Calculated properties

Nb5Pt3 in Cmmm was studied in BEEF-vdW, where its energy of formation equals -0.4 eV per atom.

Within PBEsol+D3, CsRbKBi in F-43m is found to have a mean electron mass of 0.08 electron masses.

Within HSE06, In5NP4 in Imm2 is found to have a calculated band gap of 0.4 eV.

In4P3Bi in P-43m was studied in r2SCAN, where its density equals 5.525 g/cm³, its mean distance to the nearest neighbour equals 2.626 Å, its lattice constant a equals 6.116 Å and its mean distance from the Bi site to its 4 nearest neighbours equals 2.804 Å.

CsNCO in R3m was studied in PBEsol, where its mean electron mass equals 0.61 electron masses.

Within PBEsol, B5Bi2As2Sb in R3m (+1% biaxial strain in the (0001) plane) is found to have a lowest optical phonon at the zone centre (negative if imaginary) of 49.75 cm⁻¹.

Cu2TeI6 in R-3 was studied in B3PW91, where its calculated smallest direct gap equals 2.260 eV.

Cd2Si in Fm-3m was studied in vdW-DF-C09, where its lowest optical phonon at the zone centre (negative if imaginary) equals 115.5 cm⁻¹.

Rb2ZnSnTe4 in I-42m was studied in LDA, where its calculated band gap equals 0.7 eV.

Within r2SCAN, epsilon-TiO (+4.5% biaxial strain in the (0001) plane) is found to have a lowest optical phonon at the zone centre (negative if imaginary) of 244.2 cm⁻¹.

Within r2SCAN+SOC, MoPt in P-6m2 is found to have a density of states within about 0.2 eV of the Fermi level of 0.737 states/eV per atom and a mean Fermi velocity of 5.711 10⁵ m/s.

MgLi2SbS4 in I-42m was studied in PET-OMat-S (machine-learned potential), where its shear modulus (Hill average) equals 9.02 GPa, its Young's modulus (Hill average) equals 24.99 GPa, its elastic constant C11 equals 47.75 GPa, its elastic constant C12 equals 37.64 GPa, its elastic constant C13 equals 29.55 GPa and its elastic constant C33 equals 41.28 GPa.

Ba2SrAs2 in P-3m1 was studied in M06, where its calculated band gap equals 1.6 eV.

Within PBEsol+D3(BJ), ZnO in R3m is found to have a volume of 12 Å³ per atom. When ZnO (P63mc) is measured, the volume is 11.80 Å³/atom (diffraction).

Hf2CN4 in P-3m1 was studied in PBEsol, where its lowest optical phonon at the zone centre (negative if imaginary) equals 114.6 cm⁻¹, its mean electronic relative permittivity equals 6.422, its long-wavelength refractive index (mean over directions) equals 2.534 and its birefringence (extraordinary less ordinary index) equals 0.384.

Ba2CoO3 in Immm was studied in r2SCAN, where its density equals 6.278 g/cm³, its mean distance to the nearest neighbour equals 2.172 Å, its lattice constant a equals 3.865 Å, its lattice constant b equals 4.018 Å, its lattice constant c equals 13.00 Å and its mean distance from the Ba site to its 7 nearest neighbours equals 2.754 Å.

LuYPd4Al2 in P-6m2 was studied in PET-OMat-S (machine-learned potential), where its shear modulus (Hill average) equals 39.85 GPa, its Young's modulus (Hill average) equals 106.1 GPa, its elastic constant C11 equals 168.6 GPa, its elastic constant C12 equals 95.24 GPa, its elastic constant C13 equals 65.93 GPa and its elastic constant C33 equals 158.4 GPa.

Ti4V2C3 in P31m was studied in HSE06 (remark: doubtful: the cell is unstable against strain in DFT), where its elastic constant C11 equals 350.2 GPa, its elastic constant C12 equals 93.90 GPa, its elastic constant C13 equals 64.08 GPa, its elastic constant C33 equals 358.1 GPa and its elastic constant C44 equals -338.5 GPa.

Y2CuAl3 in Cm was studied in vdW-DF3-opt2, where its energy of formation equals -0.5 eV per atom.

CrB-type NiB was studied in r2SCAN, where its transverse speed of sound in a polycrystal equals 4.084 km/s and its elastic Debye temperature equals 682.5 K.

SrHfF6 in Fm-3m (started as Fm-3m) was studied in HSE06+BSE, where its binding energy of the lowest direct exciton equals 3.414 eV, its energy of the lowest bright exciton equals 6.569 eV and its refractive index at 589 nm with excitons equals 1.442.

Within LDA, LaYSnSe in R3m is found to have a density of states within about 0.2 eV of the Fermi level of 0.392 states/eV per atom and a mean Fermi velocity of 3.977 10⁵ m/s.

AgGeNO in Pmc21 was studied in MACE-MPA-0 (machine-learned potential), where its volume equals 16 Å³ per atom.

Within HSEsol+SOC, ordered Mg0.2Cd0.8Te in R3m (+2.25% uniaxial strain along [1-100], other dimensions held) is found to have a calculated band gap of 1.2 eV.

Zr2N in P42/mnm was studied in LDA, where its density of states within about 0.2 eV of the Fermi level equals 0.524 states/eV per atom.

Sc2MgO4 in R3m was studied in LDA, where its volume equals 12 Å³ per atom.

Within HSE06, Zr2N2O in C2/m is found to have a calculated smallest direct gap of 3.728 eV.

ZrCu4Al in F-43m was studied in r2SCAN, where its energy of formation equals -0.2 eV per atom.

Within Stillinger-Weber (force field), Cd4Hg3S6Se in R3m is found to have a volume of 25 Å³ per atom.

Zr4PtNi in P4/mmm was studied in EAM (force field), where its highest zone-centre vibration of the computed cell equals 224.6 cm⁻¹.

Within PET-MAD-S 1.6 (machine-learned potential), CsKLi4LaAcAs4 in Cm is found to have a volume of 27 Å³ per atom.

half-Heusler NbRhSn (-0.75% uniaxial strain along [111]) was studied in evGW0@r2SCAN, where its calculated smallest direct gap equals 1.558 eV.